Formula, Space group, Case, Functional, Remark, Result, experiment
ordered InSe₀.₅S₀.₅, "R3m, #160", -, PBE+D3(BJ), -, lowest Γ-point phonon frequency excluding acoustic modes (imaginary reported as negative) 41.58 cm⁻¹, -
ordered Ta₀.₂₅Nb₀.₇₅Ru(010), "Cmmm, #65", 12.0 Å film, RPBE, -, workfunction 3.82 eV, -
cubic barium metastannate, -, -, DFT-PBEsol, -, atomic volume 14.1 Å^3/atom, volume 13.87 Å³/atom (diffraction)
PtCoO2, R-3m, "(11-20) surface, 7.1 Å film", WC, -, workfunction 4.59 eV, -
WMn2Sn, Fm-3m, "(110) surface, 6.5 Å film", DFT-r2SCAN, doubtful, mean density of states in a window of roughly ±0.2 eV centred on EF 1.287 states/eV per atom, -
CuZn, "R3̄m, #166", -, DFT-PBE, -, mean density of states in a window of roughly ±0.2 eV centred on EF 0.272 states/eV per atom; ⟨vF⟩ 11.51 10⁵ m/s, -
ordered AgIn₀.₅Ga₀.₅Te₂, "I4̄, #82", "Sn at the Ga position (Sn_{Ga}), 1 in 4", PET-OMat-S (machine-learned potential), -, energy of substitution 0.73 eV, -
4H-Cu, P63/mmc, "(0001) surface, 6.3 Å film", DFT-PBE, doubtful, mean density of states in a window of roughly ±0.2 eV centred on EF 0.357 states/eV per atom, -